Calculations on GeSi4C5 (P3m1) with PBEsol yield a birefringence (extraordinary less ordinary index) of 0.049. Calculations on Al3InSb2As2 (Cm) (ε_biax = -0.8% in the (010) plane) with r2SCAN yield a lowest optical phonon at the zone centre (negative if imaginary) of 41.83 cm⁻¹. With PBEsol, we obtain for PbSbO2I (I4mm) (remark: without LO-TO splitting) a highest zone-center phonon frequency of 390 cm⁻¹. With PBEsol, we obtain for Nb2MgO6 (C2/m) (remark: doubtful: the cells may differ in a second way, such as a distortion that only some of them made, so their differences needn't come from the stated change) a mean electronic relative permittivity of 4.468. Calculations on Li2SrSe2 (P-3m1) with DD-PBE0 yield a computed band gap of 4.21 eV. Experimentally, unstrained ZnSiP2 (chalcopyrite, I-42d) has a smallest direct gap of 2.96 eV (298 K, at Gamma). Calculations on chalcopyrite ZnSiP2 (I-42d) (+2% biaxial strain in the (100) plane, other dimensions held) with HSE06 yield a computed smallest direct gap of 2.168 eV. Calculations on Cu2Rh4Zr5Hf (I4mm) (ε_biax = +1.5% in the (110) plane) with PBEsol yield a density of states within about 0.4 eV of the Fermi level of 0.859 states/eV per atom, an energy relative to the unstrained cell of 2.245 meV/atom and a mean in-plane stress, positive in tension of 1.300 GPa. With PBEsol, we obtain for PdCaF5 (C2/c) a shear modulus (Hill average) of 25.15 GPa, a Young's modulus (Hill average) of 67.92 GPa, a Poisson's ratio (Hill average) of 0.350, a longitudinal speed of sound in a polycrystal of 5.389 km/s, a transverse speed of sound in a polycrystal of 2.585 km/s and an elastic Debye temperature of 349.2 K. Calculations on In2Ga2AlAs5 (I-4m2) (-0.8% biaxial strain in the (001) plane) with PBEsol yield a computed band gap of 0.27 eV. With vdW-DF-C09, we obtain for MgMn2Se2Te (Imm2) (on the lattice of MgZn2Se2Te) a largest spin moment on one atom of 4.495 μB. Calculations on Lu4CS3 (I4/mmm) with r2SCAN+SOC yield a density of states within about 0.2 eV of the Fermi level of 0.272 states/eV per atom. With MACE-MPA-0 (machine-learned potential), we obtain for IrRuHfSi2 (I-4m2) a lowest optical phonon at the zone centre (negative if imaginary) of 17.53 cm⁻¹. With r2SCAN, we obtain for Al2ZnMgSr (I-4m2) a density of 3.311 g/cm³, a mean distance to the nearest neighbour of 2.829 Å, a lattice constant a of 4.488 Å, a lattice constant c of 11.52 Å and a mean distance from the Al site to its 5 nearest neighbours of 2.715 Å. Calculations on Zn4Sn3GeN8 (P1) (at 5 GPa) with r2SCAN (remark: without LO-TO splitting) yield a highest zone-center phonon frequency of 732 cm⁻¹. Calculations on Cu4TiAgPt4 (Pmmm) (under an applied pressure of 10 GPa) with r2SCAN (remark: without LO-TO splitting) yield a highest zone-center phonon frequency of 286 cm⁻¹. With PBEsol, we obtain for Mg4Ra2Se3S3 (C2) a longitudinal speed of sound in a polycrystal of 4.270 km/s, a transverse speed of sound in a polycrystal of 2.394 km/s and an elastic Debye temperature of 271.8 K. With HSE06+D3(BJ), we obtain for Bi2Sb2SeSTe4 (P2/m) a volume of 29.1 Å³ per atom. Calculations on SnMgPb3S5 (R3m) with PET-OMat-S (machine-learned potential) (remark: without LO-TO splitting) yield a highest zone-center phonon frequency of 278 cm⁻¹. With optB88-vdW, we obtain for B2 RhAl (Pm-3m) a density of states within about 0.2 eV of the Fermi level of 0.304 states/eV per atom and a mean Fermi velocity of 4.635 10⁵ m/s. Calculations on SnGaK (P63/mmc) with PET-MAD-S 1.6+D3(BJ) (machine-learned potential) yield a volume of 31.7 Å³ per atom. With HSE06, we obtain for Au4V (I4/mmm) a computed band gap of 0.00 eV. Calculations on Ti2N (Pmmn) with PBEsol yield a lowest optical phonon at the zone centre (negative if imaginary) of 154.5 cm⁻¹. With MS-PBEl, we obtain for Pt4Ir (I4/m) (uniaxial strain ∥ [110]: -2%) a computed band gap of 0.00 eV. With MACE-MPA-0 (machine-learned potential), we obtain for InCd2KSe4 (I-42m) (remark: without LO-TO splitting) a highest zone-center phonon frequency of 195 cm⁻¹. Calculations on MgAuGa (F-43m) with HSE06 yield a formation energy of -0.39 eV per atom. Calculations on ZnMg4S4Te (Imm2) with PBEsol yield a static dielectric constant of 7.7. With PBEsol+SOC, we obtain for VW3 (Cmmm) a density of states within about 0.2 eV of the Fermi level of 0.474 states/eV per atom. Experimentally, Cu2SrO2 (I41/amd) has an optical gap of 3.34 eV (at an unstated temperature, by spectroscopic ellipsometry, on a polycrystal). Calculations on Cu2SrO2 (I41/amd) with HSE03 yield a computed smallest direct gap of 2.991 eV. Calculations on In3GaSb4 (Amm2) with PET-MAD-S 1.6+D3(BJ) (machine-learned potential) (remark: without LO-TO splitting) yield a highest zone-center phonon frequency of 196 cm⁻¹. With optB88-vdW, we obtain for ordered Cs0.6Li0.4I (Imm2) a computed smallest direct gap of 3.638 eV. With rVV10, we obtain for Pd2CoFe3 (P4/mmm) a net magnetic moment of 1.77 μB per atom. Calculations on CsFr2HF2 (C2/m) with r2SCAN yield a mean electron effective mass of 0.42 electron masses.